Calculated properties

PET-OMAD-S (machine-learned potential) run on A15 Zr3Hg (remark: without LO-TO splitting) finished: top optical phonon = 224 cm⁻¹
PBEsol run on AgAl2AsSe2 [I-4m2] finished: elastic constant C13 = 53.95 GPa, elastic constant C33 = 90.02 GPa, elastic constant C44 = 25.65 GPa, Poisson's ratio (Hill average) = 0.344, longitudinal speed of sound in a polycrystal = 4.536 km/s, transverse speed of sound in a polycrystal = 2.213 km/s
MACE-MPA-0 (machine-learned potential) run on BaY2O2 [I4/mmm] (remark: without LO-TO splitting) finished: top optical phonon = 429 cm⁻¹
rVV10 run on MgAcGeBr [R-3m] finished: energy of formation = -1.15 eV per atom
PBEsol run on KBrCl2 [R-3m] (remark: without LO-TO splitting) finished: top optical phonon = 277 cm⁻¹
RS-DDH run on RbMgSbI6 [P312], at 2 GPa finished: calculated band gap = 3.41 eV
AM05 run on Si5C [P-6m2], -2% uniaxial strain parallel to [1-100] finished: density of states within about 0.4 eV of the Fermi level = 0.142 states/eV per atom
rMS-RPBEl run on LiBS2 [I-42d] finished: volume = 15.1 Å³ per atom
r2SCAN+D3(BJ) run on Sn3TeS2Se3 [P3m1] finished: density of states within about 0.2 eV of the Fermi level = 0.141 states/eV per atom
DSH run on CaAuO2 [C2/m], on the lattice of SrAuO2 finished: calculated band gap = 2.98 eV
TM run on tiemannite (mercury selenide) finished: volume = 29.3 Å³ per atom [observed: volume 27.98 Å³/atom (diffraction)]
DD-r2SCANH run on In4S4TeSe [Imm2] finished: calculated smallest direct gap = 3.112 eV